| crystal | symmetry | case | theory | result | measured |
|---|---|---|---|---|---|
| B2 MgAg | Pm-3m, No. 221 | external pressure of 6 GPa | PET-OMAD-S (machine-learned potential) | V/N 16.4 A^3/atom | MgAg (Pm-3m) at ambient pressure: volume 18.00 Å³/atom (diffraction) |
| 1T-HfSe2 | - | ε_[11-20] = -0.5%, uniaxial | rev-vdW-DF2 | elastic strain energy 0.233 meV per atom; applied uniaxial stress (σ > 0 for tension) -0.603 GPa | - |